DFT results

DFT (PBE) predicts that LaCoNi2B (Imma) has a unit-cell parameter a of 4.888 Å, a b of 7.150 Å and a lattice parameter c of 8.223 Å.
PBE+D3(BJ) predicts that NbWS2Se2 (P3m1) (+2% biaxial strain in the (0001) plane) has a unit-cell parameter a of 3.350 Å, a lattice parameter c of 12.26 Å, a density of 6.951 g/cm3, an avg. NN distance r_NN of 2.491 Å, a shortest Nb–X distance (X in the first shell) of 2.457 Å and a d_max from Nb to its first coordination shell of 2.595 Å.
DFT (PBEsol) gives HgCd4Te5 (R3m, No. 160) (+1.6% (0001) biaxial strain) a unit-cell parameter a of 4.672 Å, a lattice parameter c of 55.47 Å, a density of 6.122 g/cm3, an avg. NN distance r_NN of 2.820 Å, a shortest Cd–X distance (X in the first shell) of 2.816 Å and a d_max from Cd to its first coordination shell of 2.836 Å.
DFT (PBEsol) gives NbTa2HfN4 (P3m1, No. 156) (P3m1 atomic arrangement with 20% mixed pairs) a unit-cell parameter a of 2.982 Å, a lattice parameter c of 11.05 Å, a density of 13.45 g/cm3 and an avg. NN distance r_NN of 2.191 Å.
DFT (PBE) predicts that BiIn2GaO6 (R3) has a unit-cell parameter a of 5.574 Å, a lattice parameter c of 14.60 Å, a density of 7.663 g/cm3 and an avg. NN distance r_NN of 2.104 Å.
DFT (PBEsol) predicts that Al3CuNi (I4mm, No. 107) has a unit-cell parameter a of 2.804 Å, a lattice parameter c of 16.79 Å, a density of 5.114 g/cm3 and an avg. NN distance r_NN of 2.517 Å.
DFT (PBE) predicts that NbWO4 (P21/c) has a unit-cell parameter a of 5.027 Å, a b of 5.066 Å, a lattice parameter c of 5.056 Å, a density of 8.790 g/cm3, an avg. NN distance r_NN of 2.035 Å and a lattice angle β of the conventional cell of 91.19 degrees.
r2SCAN+D3(BJ) gives AlB7P8 (Pmm2, No. 25) a unit-cell parameter a of 3.271 Å, a b of 14.56 Å, a lattice parameter c of 5.754 Å, a density of 2.123 g/cm3, an avg. NN distance r_NN of 1.880 Å and a shortest B–X distance (X in the first shell) of 1.731 Å.
DFT (PBE) predicts that CoFeBaAs2 (I-4m2, No. 119) (-2% (001) biaxial strain) has a unit-cell parameter a of 3.843 Å, a lattice parameter c of 13.18 Å, a density of 6.856 g/cm3, an avg. NN distance r_NN of 2.525 Å, a shortest Fe–X distance (X in the first shell) of 2.311 Å and a d_max from Fe to its first coordination shell of 2.311 Å.
DFT (PBE) predicts that β-FeB (+1.2% (100) biaxial strain) has a unit-cell parameter a of 5.330 Å, a b of 2.983 Å, a lattice parameter c of 4.042 Å, a density of 6.888 g/cm3, an avg. NN distance r_NN of 1.975 Å and a shortest Fe–X distance (X in the first shell) of 2.140 Å. As measured, FeB (Pnma) has a = 5.51, b = 2.95, c = 4.06 Å (powder, room-temperature XRD, on the paper's own axes). As measured, unstrained FeB (Pnma) has a density of 6.75 g/cm³.
DFT (PBEsol) predicts that Ga2InScO6 (R3, No. 146) (ε_[1-100] = +2%, uniaxial) has a unit-cell parameter a of 5.288 Å, a lattice parameter c of 13.72 Å, a density of 6.013 g/cm3, an avg. NN distance r_NN of 1.970 Å, a shortest In–X distance (X in the first shell) of 2.106 Å and a d_max from In to its first coordination shell of 2.275 Å.
DFT (PBE) gives Co10Sr4KAs10 (I4/m, No. 87) a unit-cell parameter a of 8.812 Å and a lattice parameter c of 11.98 Å.
DFT (PBE) gives wurtzite BP (P63mc, No. 186) (+1% (0001) biaxial strain) a unit-cell parameter a of 3.230 Å, a lattice parameter c of 5.298 Å, a density of 2.898 g/cm3, an avg. NN distance r_NN of 1.979 Å, a shortest P–X distance (X in the first shell) of 1.979 Å and a d_max from P to its first coordination shell of 1.988 Å. In the lab, unstrained BP (sphalerite, F-43m) shows a density of 2.97 g/cm³ (theoretical (X-ray) density).
DFT (PBEsol) gives AlGaP2 (R3m, No. 160) (+1.5% (0001) biaxial strain) a unit-cell parameter a of 3.915 Å, a lattice parameter c of 18.75 Å, a density of 3.175 g/cm3, an avg. NN distance r_NN of 2.366 Å, a shortest Ga–X distance (X in the first shell) of 2.364 Å and a d_max from Ga to its first coordination shell of 2.386 Å.
DFT (PBE) predicts that NbCuO3 (R-3c, No. 167) (ε_[11-20] = -1%, uniaxial) has a unit-cell parameter a of 5.223 Å, a lattice parameter c of 14.42 Å, a density of 6.030 g/cm3, an avg. NN distance r_NN of 1.995 Å, a shortest O–X distance (X in the first shell) of 1.988 Å and a d_max from O to its first coordination shell of 2.020 Å.
DFT (PBE) predicts that Pt3CoGeSi3 (Pm, No. 6) (under 4 GPa) has a unit-cell parameter a of 5.475 Å, a b of 3.533 Å, a lattice parameter c of 5.967 Å, a density of 11.53 g/cm3, an avg. NN distance r_NN of 2.389 Å and a shortest Pt–X distance (X in the first shell) of 2.412 Å.
DFT (PBEsol) predicts that D019 SnTi3 (under 12 GPa) has a unit-cell parameter a of 5.675 Å, a lattice parameter c of 4.582 Å, a density of 6.816 g/cm3, an avg. NN distance r_NN of 2.804 Å, a shortest Sn–X distance (X in the first shell) of 2.831 Å and a d_max from Sn to its first coordination shell of 2.838 Å. Experimentally, SnTi3 (D0_19, Ni3Sn type, P63/mmc) at ambient pressure has a = 5.916, c = 4.764 Å. Experimentally, SnTi3 (P63/mmc) at ambient pressure has a density of 6 g/cm³.
DFT (r2SCAN) gives SrAu5 (P6/mmm) a unit-cell parameter a of 5.668 Å, a density of 13.89 g/cm3 and an avg. NN distance r_NN of 2.900 Å. As measured, it has a = 5.627, c = 4.616 Å (diffraction).
DFT-LDA predicts that Pd5Sr (P6/mmm, No. 191) has a unit-cell parameter a of 5.310 Å, a lattice parameter c of 4.318 Å, a density of 9.762 g/cm3 and an avg. NN distance r_NN of 2.717 Å. Experiment gives it a = 5.411, c = 4.416 Å (diffraction) and a density of 9.266 g/cm³ (Cu5Ca type).
PBE+U predicts that GdNa2Si4 (Ima2, No. 46) has a unit-cell parameter a of 8.960 Å, a b of 17.01 Å and a lattice parameter c of 8.092 Å.
DFT (PBEsol) gives face-centered cubic Pd (ε_[111] = -0.5%, uniaxial) a unit-cell parameter a of 3.875 Å, a density of 12.15 g/cm3, an avg. NN distance r_NN of 2.734 Å, a shortest Pd–X distance (X in the first shell) of 2.734 Å, a d_max from Pd to its first coordination shell of 2.746 Å and an average strain perpendicular to the loading direction of 0.171 %. In experiments on unstrained Pd (Fm-3m), a = 3.891 Å. In experiments on unstrained Pd (cubic, Fm-3m), the density is 12 g/cm³ (293 K).
DFT (PBEsol) gives Ga2PAs (Cm) (+2.4% biaxial strain in the (010) plane) a unit-cell parameter a of 13.50 Å, a b of 3.873 Å, a lattice parameter c of 11.40 Å, a density of 4.557 g/cm3, an avg. NN distance r_NN of 2.389 Å and a shortest P–X distance (X in the first shell) of 2.366 Å.
DFT (PBE) gives GeSi7C8 (R3m, No. 160) (ε_[0001] = -1%, uniaxial) a unit-cell parameter a of 3.118 Å, a lattice parameter c of 60.53 Å, a density of 3.571 g/cm3, an avg. NN distance r_NN of 1.889 Å, a shortest Ge–X distance (X in the first shell) of 1.931 Å and a d_max from Ge to its first coordination shell of 1.988 Å.
DFT (PBEsol) gives Al2Ag9Ni (P-3m1, No. 164) (under 2.5 GPa) a unit-cell parameter a of 4.453 Å, a lattice parameter c of 10.87 Å, a density of 9.634 g/cm3, an avg. NN distance r_NN of 2.695 Å and a mean distance d_avg of the 8 nearest atoms from the Ag site of 2.724 Å.
DFT (PBEsol) predicts that SnGe3 (R3m, No. 160) (ε_[0001] = +2%, uniaxial) has a unit-cell parameter a of 4.159 Å, a lattice parameter c of 20.90 Å, a density of 5.356 g/cm3, an avg. NN distance r_NN of 2.526 Å, a shortest Sn–X distance (X in the first shell) of 2.603 Å and a d_max from Sn to its first coordination shell of 2.678 Å.
DFT (PBEsol) predicts that rocksalt LuS has a unit-cell parameter a of 5.307 Å, a density of 9.198 g/cm3, an avg. NN distance r_NN of 2.654 Å, a shortest S–X distance (X in the first shell) of 2.654 Å and a d_max from S to its first coordination shell of 2.654 Å. When it is measured, a = 5.356 Å (diffraction).
DFT (PBEsol) predicts that delta-WN (P-6m2) has a unit-cell parameter a of 2.847 Å, a lattice parameter c of 2.878 Å, a density of 16.26 g/cm3, an avg. NN distance r_NN of 2.185 Å, a shortest N–X distance (X in the first shell) of 2.185 Å and a d_max from N to its first coordination shell of 2.185 Å. Measurements on it find a = 2.9 Å (hP2) and a density of 15940 kg/m³ (hexagonal).
rev-vdW-DF2 predicts that W3MoS4Te4 (P3m1) (-1% biaxial strain in the (0001) plane) has a unit-cell parameter a of 3.310 Å, a lattice parameter c of 26.61 Å, a density of 8.457 g/cm3, an avg. NN distance r_NN of 2.551 Å, a shortest Mo–X distance (X in the first shell) of 2.424 Å and a d_max from Mo to its first coordination shell of 2.716 Å.
DFT (PBEsol) predicts that Pd2Si (Fm-3m, No. 225) has a unit-cell parameter a of 5.660 Å, a density of 8.826 g/cm3, an avg. NN distance r_NN of 2.451 Å, a shortest Pd–X distance (X in the first shell) of 2.451 Å and a d_max from Pd to its first coordination shell of 2.451 Å. As measured, Pd2Si (hexagonal, large cell, P-62m) has a density of 9.46 g/cm³.
PBE+D3(BJ) predicts that 3R-WS2 (R3m, No. 160) (ε_[11-20] = +1.6%, uniaxial) has a unit-cell parameter a of 3.162 Å, a lattice parameter c of 18.05 Å, a density of 7.831 g/cm3, an avg. NN distance r_NN of 2.403 Å, a shortest W–X distance (X in the first shell) of 2.403 Å and a d_max from W to its first coordination shell of 2.416 Å. Experiment gives unstrained WS2 (3R, R3m) a = 3.16, c = 18.45 Å and a density of 7.73 g/cm³.
DFT (PBEsol) gives beta-Ga2O3 (-0.75% (010) biaxial strain) a unit-cell parameter a of 12.19 Å, a b of 3.064 Å, a lattice parameter c of 5.770 Å, a density of 5.947 g/cm3, an avg. NN distance r_NN of 1.861 Å and a shortest Ga–X distance (X in the first shell) of 1.832 Å. As measured, Ga2O3 (C2/m) has a = 4.982, c = 13.433 Å (298 K, on the paper's own axes). As measured, unstrained Ga2O3 (beta, C2/m) has a density of 5.88 g/cm³.
DFT (PBE) gives T′-CuPr2O4 (+0.5% (001) biaxial strain) a unit-cell parameter a of 3.990 Å, a lattice parameter c of 11.89 Å, a density of 7.180 g/cm3, an avg. NN distance r_NN of 2.196 Å, a shortest Cu–X distance (X in the first shell) of 1.995 Å and a d_max from Cu to its first coordination shell of 1.995 Å. As measured, unstrained CuPr2O4 (I4/mmm) has a = 3.96, c = 12.236 Å (298 K, X-ray powder diffraction).